HTaO<sub>3</sub> (R-3) by HSE06@PBE -> calculated electronic band gap 4.4 eV [experiment: HTaO3 (phase not stated): optical gap = 4.7 eV (powder, described as N-doped, UV-vis diffuse reflectance)]
Si2CSn (Pmm2) by PET-OMAD-S (machine-learned potential) -> incompressibility 103 GPa
Ba<sub>2</sub>SiN<sub>2</sub>Cl<sub>2</sub> (C2/m), pressurized to 2 GPa by revPBE -> volume per atom 26 Å³ per atom
pyrochlore Nb<sub>2</sub>Cd<sub>2</sub>O<sub>7</sub>, cell parameters taken from Cd<sub>2</sub>Re<sub>2</sub>O<sub>7</sub> by WC -> calculated electronic band gap 2.0 eV
Ba2MgB6O12 (R-3) by GLLB-SC -> directional harmonic mean hole mass ⟨1/m<sub>h</sub>*⟩⁻¹ 3.601 mₑ
GaCuAsCl, isolated sheet by r²SCAN -> calculated electronic band gap 0.0 eV
TiHfGe<sub>2</sub>Si<sub>2</sub> (C2) by WC -> average DOS within approximately ±0.2 eV of the Fermi level 0.337 states/eV per atom
WSiC<sub>2</sub> (P-4m2) by r²SCAN -> volume per atom 12 Å³ per atom
MoWV<sub>2</sub>O<sub>8</sub> (P-6m2) by rev-vdW-DF2 -> formation enthalpy -2.2 eV per atom
Ge<sub>9</sub>Si (I-4m2), under +2.25% shear between [001] and [110] by DFT-LDA (remark: doubtful: the gap is so narrow that the bands may be crossed or inverted) -> calculated electronic band gap 0.1 eV
tetragonal BaTiO3 (P4mm), -2% uniaxial strain along [100] by GGA-PBEsol (remark: without LO-TO splitting) -> highest Γ-point phonon frequency 536 cm^-1 [experiment: unstrained BaTiO3 (tetragonal perovskite, P4mm): highest zone-centre phonon = 520 cm⁻¹ (powder, 300 K, Raman spectroscopy)]
NiFeMn (P3m1) by r²SCAN -> average DOS within approximately ±0.2 eV of the Fermi level 1.187 states/eV per atom, average band velocity magnitude at E<sub>F</sub> 2.941 10⁵ m/s